compound; symmetry; system; functional; remark; result; experiment
ZrTa2C3; P-3m1, No. 164; (0001)-plane biaxial strain: +1.2%; DFT (PBEsol); -; atomic volume 11.7 A^3/atom; -
A15 V3Ge; Pm-3n; on the lattice of V3Si; DFT (PBEsol); -; "D(E) averaged from about 0.2 eV below to about 0.2 eV above E_F 1.491 states/eV per atom; maximum local spin moment 0.001 μB"; -
CaLaNi2O6; Fm-3m, No. 225; -; DFT (PBEsol); -; "lattice constant a 7.484 angstrom; volumetric mass density 6.216 g cm⁻³; mean nearest-neighbor separation 2.026 angstrom"; -
PtZnSn2; P-3m1, No. 164; -; DFT (PBE); -; "lattice constant a 4.395 angstrom; c 5.230 angstrom; volumetric mass density 9.451 g cm⁻³; mean nearest-neighbor separation 2.702 angstrom"; -
TaWCo6; P4/mmm, No. 123; uniaxial strain ∥ [110]: -3.6%; PET-OMat-S (machine-learned potential); -; "E_strained − E_unstrained 18.88 meV atom⁻¹; uniaxial stress (tension positive) -14.84 GPa"; -
alpha-mercuric iodide; P42/nmc, No. 137; (001) in-plane biaxial strain of +2.4%, no out-of-plane cell relaxation; PBE+D3(BJ); -; "E_strained − E_unstrained 4.634 meV atom⁻¹; mean in-plane normal stress in the tension-positive convention 0.747 GPa"; -
AlIn3As4; P-43m, No. 215; -; DFT (PBEsol); -; ΔE_f -0.24 eV/atom; -
rocksalt yttrium monoselenide; Fm-3m, No. 225; (001)-plane biaxial strain: +2.4%; r2SCAN meta-GGA; -; "D(E) averaged from about 0.2 eV below to about 0.2 eV above E_F 0.510 states/eV per atom; Fermi-surface average of v_F 8.147 10⁵ m/s; E_strained − E_unstrained 16.73 meV atom⁻¹; mean in-plane normal stress in the tension-positive convention 4.515 GPa"; -
CoNi3B2; Fmm2; -2% uniaxial strain along [001]; DFT (PBEsol); -; "D(E) averaged from about 0.2 eV below to about 0.2 eV above E_F 0.696 states/eV per atom; degree of spin polarisation around E_F -14.52 %; maximum local spin moment 0.565 μB; E_strained − E_unstrained 4.100 meV atom⁻¹; uniaxial stress (tension positive) -8.098 GPa"; -
Ba2ZrTiO6; P4/mmm, No. 123; pressurized to 8 GPa; DFT (PBE); doubtful; directionally averaged hole effective mass (harmonic mean) 1.285 mₑ; -
CuAlH4; Cmmm, No. 65; -; DFT-LDA; -; D(E) averaged from about 0.2 eV below to about 0.2 eV above E_F 0.021 states/eV per atom; -
MgZnO2; R3m, No. 160; -; r2SCAN meta-GGA; -; conduction-band effective mass 0.28 mₑ; -
Mn2Fe2PdNi3; P4mm; -; DFT (PBEsol); -; magnetic moment per atom 1.86 μB per atom; -
SnSi3Ge4; Cm; -1.5% biaxial strain in the (100) plane; DFT (PBEsol); -; atomic volume 22.4 A^3/atom; -
Y2Sc2GaN5; R3m, No. 160; -; PET-OMat-S (machine-learned potential); -; incompressibility 174 GPa; -
K2AuF4; C2/m, No. 12; C2/m before relaxation; DFT (PBEsol); doubtful; D(E) averaged from about 0.4 eV below to about 0.4 eV above E_F 0.347 states/eV per atom; -
GaS (gallium(II) sulfide); -; freestanding sheet; HSE06@PBE; -; calculated band gap E_g 3.26 eV; -
Ge4SSe3; Pm, No. 6; (001)-plane biaxial strain: +1%; rev-vdW-DF2; doubtful; directionally averaged hole effective mass (harmonic mean) 0.485 mₑ; -
YScAl2O6; P-3m1, No. 164; -; HSEsol; -; calculated band gap E_g 5.55 eV; -
CuAg3Cl4; P-43m, No. 215; -; r2SCAN+D3(BJ); -; atomic volume 24.3 A^3/atom; -
Pb2HgSn2Te5; P4mm; -; r2SCAN meta-GGA; -; "volumetric mass density 7.793 g cm⁻³; mean nearest-neighbor separation 3.099 angstrom; lattice constant a 4.448 angstrom; c 16.05 angstrom; mean distance d_avg of the 6 nearest atoms from the Hg site 3.114 angstrom"; -
Sn2Pt2S7Se; P3m1, No. 156; (0001)-plane biaxial strain: -0.75%; PBE+D3(BJ); -; atomic volume 20.3 A^3/atom; -
MoSSe; P63mc, No. 186; (0001)-plane biaxial strain: +1.5%; PBE+D3(BJ); -; "E_strained − E_unstrained 5.971 meV atom⁻¹; mean in-plane normal stress in the tension-positive convention 3.559 GPa"; -
SrC2N2S2; C2/c, No. 15; -; SevenNet-l3i5 (machine-learned potential); -; atomic volume 20.1 A^3/atom; volume 19.12 Å³/atom (diffraction)
Nb3Si3C5; Cm, No. 8; -; r2SCAN+rVV10; -; D(E) averaged from about 0.4 eV below to about 0.4 eV above E_F 0.174 states/eV per atom; -
WSeS (tungsten sulfoselenide); P-3m1, No. 164; [1-100] axis strained by +2.4%, remaining dimensions unchanged; PBE+D3(BJ); -; "mean nearest-neighbor separation 2.475 angstrom; distance from sulfur to the closest atom in its first coordination shell 2.424 angstrom; longest S bond length in the first coordination shell 2.442 angstrom"; -
MgZnZr4O10; Amm2, No. 38; -; r2SCAN meta-GGA; -; lowest q = 0 optical phonon frequency ν_opt (minus sign if imaginary) 61.76 cm-1; -
NbPtSiP; P4/nmm, No. 129; -; DFT (PBEsol); -; "volumetric mass density 9.630 g cm⁻³; mean nearest-neighbor separation 2.568 angstrom; lattice constant a 3.631 angstrom; c 9.081 angstrom; mean distance d_avg of the 12 nearest atoms from the Nb site 2.843 angstrom"; -
Ge2S3Se; Imm2; on the lattice of Sn2S3Se; DFT (PBEsol); -; "mean nearest-neighbor separation 2.498 angstrom; mean distance d_avg of the 6 nearest atoms from the Ge site 2.529 angstrom"; -
Y3Sc2InN6; P2/m, No. 10; -; r2SCAN meta-GGA; -; directionally averaged hole effective mass (harmonic mean) 0.524 mₑ; -
Zr4CN3; Pmmm, No. 47; -; MACE-MPA-0 (machine-learned potential); without LO-TO splitting; highest-frequency Γ mode without LO–TO splitting 524 cm-1; -
Mn2Al2PbSn; P4mm, No. 99; -; MACE-MPA-0 (machine-learned potential); -; lowest q = 0 optical phonon frequency ν_opt (minus sign if imaginary) 75.61 cm-1; -